* calcium aluminum silicon nitride (CaAlSiN3) in Cc, no. 9: revPBE+D3 cell volume per atom 11.6 Å3/atom
* CaZn2N2 in P-3m1, no. 164: r2SCAN-L cell volume per atom 12.3 Å3/atom
* γ-trisilicon tetranitride: vdW-DF2 cell volume per atom 8.7 Å3/atom [experimental value: Si3N4 (P63/m): volume 10.40 Å³/atom (295 K, diffraction)]
* rock salt caesium fluoride: r2SCAN+D4 cell volume per atom 26.9 Å3/atom [experimental value: volume 27.11 Å³/atom (diffraction)]
* α-ThC2 in C2/c: HSEsol cell volume per atom 15.2 Å3/atom [experimental value: volume 14.69 Å³/atom (diffraction)]
* lithium trihydrogen selenite (Li(H2SeO3)(HSeO3)) in Pc, no. 7: HSE06+D3 cell volume per atom 10.4 Å3/atom [experimental value: volume 10.77 Å³/atom (diffraction)]
* CsCl-type YAg: DFT-PBEsol cell volume per atom 23.0 Å3/atom [experimental value: volume 23.52 Å³/atom (diffraction)]
* Zr2Co in I4/mcm, no. 140: vdW-DF3-opt2 cell volume per atom 17.9 Å3/atom [experimental value: volume 18.62 Å³/atom (diffraction)]
* Ti2AlN MAX phase: DFT-PBE cell volume per atom 13.2 Å3/atom
* Na3Li(SO4)2·6H2O in R3c: revPBE cell volume per atom 10.8 Å3/atom
* lead hexaferrite (PbFe12O19) in P6_3/mmc, no. 194: revPBE+D3 (remark: D3 may have made this false) cell volume per atom 10.8 Å3/atom [experimental value: volume 10.44 Å³/atom (diffraction)]
* B2 RuAl in Pm-3m: revPBE+D3 cell volume per atom 12.9 Å3/atom [experimental value: volume 13.39 Å³/atom (diffraction)]
* tetragonal LaC2 in I4/mmm: B3LYP cell volume per atom 17.6 Å3/atom [experimental value: volume 16.95 Å³/atom (diffraction)]
* yttrium trichloride (YCl3) in C2/m, no. 12: DFT (LDA) cell volume per atom 28.2 Å3/atom [experimental value: volume 31.05 Å³/atom (diffraction)]
* cubic indium monophosphide in F-43m, no. 216: DFT-PBEsol cell volume per atom 25.4 Å3/atom [experimental value: volume 25.03 Å³/atom (diffraction)]
* Eu2ZnGe2OS6 in P-42_1m, no. 113: r2SCAN+rVV10 cell volume per atom 22.1 Å3/atom